Computed values

formula & symmetry & case & method & remark & result & lab value \\
\hline
MoPAs & Cmc21 & (010) surface, 11.6 Å film & DFT (r2SCAN) & doubtful: it includes the strain energy of another functional's geometry & surface energy 1.07 J/m2 & - \\
NiWO₄(0 0 1) surface & P2/c & film thickness 9.9 Å & DFT (PBE) & - & largest spin moment on one atom 1.592 μB & - \\
TaNbN₂ & P6̄m2 & Bi_Ta defect, 1 out of 9 & DFT (r2SCAN) & - & density of states within about 0.4 eV of the Fermi level 0.173 states/eV per atom & - \\
CuPt-ordered GaAlAs₂(112̄0) surface & R3m & film thickness 6.1 Å & HSE06@PBE & - & theoretical smallest direct gap 1.114 eV & - \\
Ba2TiZrO6 & Fm-3m & Bi substituting for Zr, 1 in 4 & DFT (r2SCAN) & doubtful & net spin moment of the cell 0.407 μB; largest spin moment on one atom 0.084 μB & - \\
Hg₂ZnTe₃ & P1 & neutral Va_Zn defect (site 2 of 2), 24-atom supercell, elemental reference states & r2SCAN+SOC & doubtful: it includes the strain energy of another functional's geometry & formation energy 1.92 eV & - \\
Mg2TiSiO6 & R3 & - & MACE-MPA-0 (machine-learned potential) & - & transverse speed of sound in a polycrystal 5.166 km/s; elastic Debye temperature 805.2 K & - \\
FeCoMn₂ & F4̄3m & - & MEAM (force field) & - & volume 11.7 Å³/atom & - \\
TaMo2C3 & P-6m2 & - & DFT (PBE) & - & lattice constant a 2.960 Å; lattice constant c 17.09 Å & - \\
Rh3CuPd2 & P-62m & - & DFT (LDA) & doubtful: it includes the strain energy of another functional's geometry & formation energy 0.20 eV/atom & - \\
Co2Ni4P3 & Amm2 & - & PET-OMat-S (machine-learned potential) & - & volume 10.9 Å³/atom & - \\
TaP & I41md & - & DFT (r2SCAN) & doubtful: it includes the strain energy of another functional's geometry & formation energy -1.01 eV/atom & - \\
HfSnSSe₃ & P3m1 & neutral Se_Sn defect, 24-atom supercell, elemental reference states & SCAN & doubtful: it includes the strain energy of another functional's geometry & formation energy 1.95 eV & - \\
graphite (C) & P6₃/mmc & ultrathin sheet, 2-layer & DFT (LDA) & - & cleavage energy 0.14 J/m2 & - \\
In₆P₅As & C222 & Zn_In defect (next to 1 As and 3 P), 1 out of 12 & DFT (PBEsol) & doubtful: it includes the strain energy of another functional's geometry & substitution energy 0.59 eV & - \\
Hf2Sn2S5O3 & Cm & - & HSE06@PBE & - & theoretical band gap 1.38 eV & - \\
Ag5CuSn6 & R-3 & - & PET-OMAD-S (machine-learned potential) & - & bulk modulus 70 GPa & - \\
HfZrO4 & P21 & neutral O vacancy (site 3 of 4), 24-atom cell & PBE0@PBE & - & theoretical widest gap near the Fermi level 3.822 eV; theoretical gap between filled and empty levels 2.358 eV & - \\
HfWTi₂O₈ & Cmm2 & neutral Va_Ti defect (site 2 of 2), 24-site supercell & DFT (PBEsol) & - & density of states within about 0.4 eV of the Fermi level 0.000 states/eV per atom & - \\
Li₂AgSn & F4̄3m & Pd_Ag defect, 1 out of 8 & DFT (PBE) & - & density of states within about 0.4 eV of the Fermi level 0.279 states/eV per atom & - \\
HfSnO₄(1 0 0) surface & Cmmm & film thickness 6.8 Å & HSE06@PBE & - & ionization potential 8.95 eV & - \\
W2MoN3 & Amm2 & neutral W vacancy (site 2 of 2), 30-atom cell & DFT (LDA) & doubtful: the average over energy may be far from the value at the Fermi level itself, and can even change the other way & density of states within about 0.4 eV of the Fermi level 0.454 states/eV per atom & - \\
SiGe & P2₁/m & biaxially strained by +2% in the (001) plane ({110} in cubic notation) & HSE06@PBE & - & theoretical widest gap near the Fermi level 0.906 eV; theoretical gap between filled and empty levels 0.906 eV & Si0.5Ge0.5 (alloy, amorphous): optical gap 1.43 eV (film, hydrogenated a-Si,Ge:H, about 50 at.% Ge, magnetron sputtered, Tauc plot) \\
WMoN₂ & P6₃/mmc & Sb_W defect, 1 out of 8 & PET-MAD-S 1.6 (machine-learned potential) & - & substitution energy 4.63 eV & - \\
BiSbSeTe₂ & - & Sn_Bi defect in a sheet, 1 out of 4 & hybrid DFT (HSE06) & - & theoretical gap between filled and empty levels 0.000 eV & - \\
Ni₂ZnCu & Fm3̄m & - & WC & doubtful & density of states within about 0.2 eV of the Fermi level 0.280 states/eV per atom & - \\
NiAs-type SnCu & P63/mmc & - & DFT (PBE) & - & volume 19.3 Å³/atom & volume 19.33 Å³/atom (diffraction) \\
Ga₃PAs₂(0 1 0) surface & Imm2 & film thickness 11.8 Å & HSE06@PBE & - & theoretical smallest direct gap 2.056 eV & - \\
TaNb2N3 & R32 & - & DFT (PBEsol) & - & lattice constant a 5.072 Å; lattice constant c 8.579 Å; density 10.65 g/cm³; mean distance to the nearest neighbour 2.211 Å; shortest distance between two atoms 2.209 Å & - \\
hexagonal NbSi₂(0001) surface & - & film thickness 4.4 Å & PET-MAD-S 1.6 (machine-learned potential) & - & surface energy 2.24 J/m2 & - \\
Ge₂ScSbTe₅(0 1 0) surface & Cm & film thickness 8.9 Å & DFT (r2SCAN) & - & ionization potential 4.74 eV & - \\
CsRbI₂ & - & (112̄0) thin film, t_film ≈ 11 Å, surface ∥ parent {110}_cubic & revPBE+D3(BJ) & - & electron affinity 1.53 eV & - \\